PBEsol run on TiSiO4 (Pmn21) finished: v_t (polycrystal) = 5.897 km/s, θ_D from the mean sound velocity = 933.8 K
rev-vdW-DF2 run on WSe2 (No. 205) finished: v_t (polycrystal) = 2.353 km/s, θ_D from the mean sound velocity = 289.2 K; vs experiment: WSe2 (P63/mmc): Debye temperature = 235 K (polycrystal, calorimetric, relaxation calorimetry)
LDA run on Al4TeSeS2 (Pm) finished: v_t (polycrystal) = 2.055 km/s, θ_D from the mean sound velocity = 234.7 K
PBEsol run on Al3As2Sb (No. 119) finished: v_t (polycrystal) = 2.989 km/s, θ_D from the mean sound velocity = 339.0 K
PBEsol run on ScYTa2O8 (No. 5) finished: v_t (polycrystal) = 3.067 km/s, θ_D from the mean sound velocity = 453.1 K
PET-MAD-S 1.6 (machine-learned potential) run on HfTiVN3 (P-3m1), P-3m1 order with 33% unlike pairs finished: v_t (polycrystal) = 3.991 km/s, θ_D from the mean sound velocity = 614.4 K
PBE run on WN (P63/mmc) finished: v_t (polycrystal) = 2.604 km/s, θ_D from the mean sound velocity = 402.5 K
PBEsol run on ordered Si0.5Sn0.5 (No. 12) finished: v_t (polycrystal) = 2.881 km/s, θ_D from the mean sound velocity = 318.6 K
PBEsol run on NiPt (No. 123), at the lattice parameters of NiFe finished: v_t (polycrystal) = 3.041 km/s, θ_D from the mean sound velocity = 461.6 K
r2SCAN+rVV10 run on zinc-blende YN finished: v_t (polycrystal) = 2.648 km/s, θ_D from the mean sound velocity = 338.3 K
PBEsol run on YSc4InN6 (No. 8) finished: v_t (polycrystal) = 4.921 km/s, θ_D from the mean sound velocity = 709.9 K
PBEsol run on ThRh (No. 63) finished: v_t (polycrystal) = 1.331 km/s, θ_D from the mean sound velocity = 159.5 K